First-principles data

Al3B5N8 (space group Cm), +2% uniaxial strain along [100] | PBEsol+D3(BJ) | calculated VBM–CBM gap 3.20 eV
gamma-copper monoiodide, at 4 GPa | PBE+D3 | calculated VBM–CBM gap 1.86 eV; vs measured: CuI (F-43m) at ambient pressure: band gap = 2.95 eV
Si₅GeN₈ (space group Pm, no. 6), +4.5% biaxial strain in the (001) plane | HSE06@PBE | calculated VBM–CBM gap 4.56 eV
NaNbO₃ (sodium metaniobate) (space group R3m, no. 160) | DFT (PBE) | calculated VBM–CBM gap 2.43 eV; vs measured: NaNbO3 (Pbcm): band gap = 3.4 eV (approximate typical value)
Sn₄S₅Se₃ (space group Cm, no. 8), -2.4% uniaxial strain along [010] | HSE06@PBE | calculated VBM–CBM gap 1.03 eV; vs measured: unstrained SnS1.25Se0.75 (alloy, P-3m1): optical gap = 1.71 eV (300 K, piezoreflectance)
gahnite (zinc aluminate), +0.75% uniaxial strain along [111] | HSE06@PBE | calculated VBM–CBM gap 5.85 eV
TlP, sheet | HSEsol | calculated VBM–CBM gap 0.00 eV
yttrium scandium indium nitride YSc₂InN₄ (space group I4̄m2, no. 119) | DFT-LDA | calculated VBM–CBM gap 0.70 eV
Ti6SeS5 (space group P-6m2), -0.75% biaxial strain in the (0001) plane | DFT (PBEsol) | calculated VBM–CBM gap 0.00 eV
CuSe2O5 (space group C2/c), +1.5% biaxial strain in the (010) plane | PBE0 (remark: not the ground state) | calculated VBM–CBM gap 3.82 eV
Ca₂SnGeF₈ (space group P4mm, no. 99), on the lattice of Sr2SnGeF8 | optB86b-vdW | calculated VBM–CBM gap 4.02 eV
BiInSb₂Te₆ (space group Cm, no. 8), +2% uniaxial strain along [010], other dimensions held | PBE+D3(BJ) (remark: doubtful: the gap is so narrow that the bands may be crossed or inverted) | calculated VBM–CBM gap 0.07 eV